Task: estimate the DFT-LDA result for In2SSe (R3m, No. 160).
Answer: orientationally averaged effective hole mass (harmonic average) 0.149 m₀

Task: estimate the DFT (PBEsol) result for Al2GaLi3O6 (C2/m, No. 12).
Answer: orientationally averaged effective hole mass (harmonic average) 1.323 m₀, Hill shear modulus 97.62 GPa, E_Hill 238.7 GPa, highest Γ-point phonon frequency of the simulation cell 659.7 cm⁻¹, LiGaO2–LiAlO2 mixing energy (R-3m endmembers as reference) 7.548 meV/atom and Hill-averaged Poisson ratio 0.223

Q: What does PBE+D3 give for La4O12SSe (C2, No. 5) (remark: doubtful)?
A: The orientationally averaged effective hole mass (harmonic average) is 3.304 m₀.

Q: What does AM05 give for HfO4Sn (Pmma, No. 51)?
A: The orientationally averaged effective hole mass (harmonic average) is 3.844 m₀.

Task: estimate the PBE+D3(BJ) result for SbI3Cl3F5 (P1) (remark: doubtful).
Answer: orientationally averaged effective hole mass (harmonic average) 5.197 m₀

Task: estimate the PBE+D3(BJ) result for a sheet of WMoTe4 (C2/m) (3 layers) (remark: doubtful).
Answer: orientationally averaged effective hole mass (harmonic average) 1.703 m₀

Q: What does PW91 give for Al2BGaN4 (Pm, No. 6)?
A: The orientationally averaged effective hole mass (harmonic average) is 0.691 m₀.

Q: What does DFT (PBE) give for Cd4SeTe3 (Cm, No. 8)?
A: The orientationally averaged effective hole mass (harmonic average) is 0.145 m₀.

In experiments on WS2 (single layer, P63/mmc), the hole mass is 0.4 m_e (monolayer, film, 110 K, ARPES).
Task: estimate the GLLB-SC result for 3R-WS2 (R3m).
Answer: orientationally averaged effective hole mass (harmonic average) 0.687 m₀

Q: What does DFT-LDA give for AsGa4P2Sb (I-4, No. 82)?
A: The orientationally averaged effective hole mass (harmonic average) is 0.124 m₀, the Hill shear modulus is 47.21 GPa, the E_Hill is 117.2 GPa, the highest Γ-point phonon frequency of the simulation cell is 367.3 cm⁻¹, the Ga2PAs–Ga2PSb mixing energy (I-42d endmembers as reference) is 11.27 meV/atom and the Hill-averaged Poisson ratio is 0.241.

Q: What does LAK give for a two-dimensional structure of Bi2Pb3Sb4Te12 (remark: doubtful)?
A: The orientationally averaged effective hole mass (harmonic average) is 0.368 m₀.

Q: What does DFT (PBEsol) give for GeN8Si3Zr2 (Pm, No. 6) (remark: doubtful)?
A: The orientationally averaged effective hole mass (harmonic average) is 1.480 m₀.

Task: estimate the DFT (PBE) result for HfO6Pb2Zr (I4/m, No. 87).
Answer: orientationally averaged effective hole mass (harmonic average) 0.717 m₀

Task: estimate the PBE+D3(BJ) result for K4Zn3CdO6 (P1).
Answer: orientationally averaged effective hole mass (harmonic average) 0.705 m₀ and K2Cd2O3–K2Zn2O3 mixing energy (P21/c endmembers as reference) 3.161 meV/atom

Q: What does PBE+D3(BJ) give for a two-dimensional structure of PtSSe5Sn2 (Cm, No. 8) (2 layers)?
A: The orientationally averaged effective hole mass (harmonic average) is 1.199 m₀.

Task: estimate the DFT-LDA result for GeMgO6SnZn (R3, No. 146).
Answer: orientationally averaged effective hole mass (harmonic average) 2.141 m₀